GFN1-xTB (tight binding) predicts that orthorhombic ordered InP0.25As0.75 (Cmmm, #65) has a volume per atom of 19.5 Å³ per atom.
Experimentally, unstrained ZnWO4 (P2/c) has a volume of 11.07 Å³/atom (293 K, diffraction). PET-OMat-S+D3(BJ) (machine-learned potential) gives sanmartinite (zinc tungsten oxide) (under biaxial strain of -2% in the (100) plane) a volume per atom of 11.1 Å³ per atom.
PET-MAD-S 1.6+D3(BJ) (machine-learned potential) gives trigonal TiSnSe4 (P3m1, #156) (uniaxial [0001] strain of +0.75%) a volume per atom of 24.4 Å³ per atom.
PBEsol gives La2CrMnS6 (Fm-3m) a volume per atom of 19.2 Å³ per atom.
rev-vdW-DF2 predicts that trigonal Ge2SbAlSe5 (P3m1, #156) (under biaxial strain of +1.6% in the (0001) plane) has a volume per atom of 23.8 Å³ per atom.
PET-OMat-S (machine-learned potential) gives tetragonal FePtNi6 (P4/mmm, #123) (under biaxial strain of +3% in the (001) plane) a volume per atom of 11.8 Å³ per atom.
PBEsol gives Sn2Ge5Si (Pm) (+4.5% uniaxial strain along [100]) a volume per atom of 25.8 Å³ per atom.
r2SCAN+rVV10 gives monoclinic HfSnS4 (P2/m, #10) a volume per atom of 22.9 Å³ per atom.
MACE-MPA-0+D3(BJ) (machine-learned potential) gives SrPbZr2O6 (P4/mmm) a volume per atom of 14.6 Å³ per atom.
When unstrained InN (P63mc) is measured, the volume is 15.39 Å³/atom (diffraction). MS2 predicts that rock-salt InN (Fm-3m) (-2.25% biaxial strain in the (001) plane) has a volume per atom of 12.2 Å³ per atom.
Experimentally, unstrained NiAs (P63/mmc) has a volume of 14.07 Å³/atom (diffraction). PBE predicts that nickeline (NiAs) (P63/mmc) (-0.8% biaxial strain in the (0001) plane) has a volume per atom of 14.4 Å³ per atom.
PBEsol predicts that orthorhombic ordered Zr0.5Ti0.5O2 (Cmmm, #65) (under biaxial strain of +1% in the (001) plane) has a volume per atom of 11.7 Å³ per atom.
In experiments on unstrained GaP (F-43m), the volume is 20.24 Å³/atom (diffraction). GFN1-xTB (tight binding) predicts that wurtzite GaP (P63mc) (-1.5% biaxial strain in the (0001) plane) has a volume per atom of 22.0 Å³ per atom.
As measured, unstrained RuS2 (Pa-3) has a volume of 14.72 Å³/atom (diffraction). PET-OMAD-S (machine-learned potential) predicts that pyrite-type RuS2 (Pa-3) (-3% uniaxial strain along [111]) has a volume per atom of 14.3 Å³ per atom.
RPBE gives tetragonal ordered Ba0.5Sr0.5TiO3 (P4mm, #99) a volume per atom of 13.3 Å³ per atom.
PET-OMat-S (machine-learned potential) predicts that L21 MnNi2Ge (uniaxial [001] strain of -3%) has a volume per atom of 12.1 Å³ per atom.
PBE gives tetragonal ordered Al0.5Ga0.5Sb (P-4m2, #115) a volume per atom of 30.2 Å³ per atom.
SevenNet-0 (machine-learned potential) predicts that tetragonal Sr2BiTaO6 (P4/mmm, #123) has a volume per atom of 15.6 Å³ per atom.
PET-OMAD-S+D3(BJ) (machine-learned potential) gives monoclinic ZrTiN2O (Cc, #9) (under biaxial strain of -2% in the (001) plane) a volume per atom of 10.9 Å³ per atom.
rev-vdW-DF2 gives CrPtS4 (P2/m) (+0.75% uniaxial strain along [001]) a volume per atom of 17.5 Å³ per atom.
GFN1-xTB (tight binding) gives orthorhombic ordered AlP0.8As0.2 (Imm2, #44) (uniaxial [100] strain of -1%) a volume per atom of 21.4 Å³ per atom.
PBEsol gives hexagonal HfCrN2 (P-6, #174) (remark: not the ground state; doubtful) a volume per atom of 10.4 Å³ per atom.
MACE-MPA-0 (machine-learned potential) gives HfMo2C2Si (P3m1) a volume per atom of 12.9 Å³ per atom.
rev-vdW-DF2 gives trigonal TaW3S7Se (P3m1, #156) a volume per atom of 18.8 Å³ per atom.